Computed values

vanadium molybdenum rhodium carbide (V<sub>36</sub>MoRh<sub>17</sub>C<sub>18</sub>) [P-6m2]; r2SCAN; volume per atom 11.4 Å^3/atom
cubic Ag₃AuTe₂ [I4₁32]; r2SCAN; volume per atom 23.9 Å^3/atom [experiment: volume 23.30 Å³/atom (diffraction)]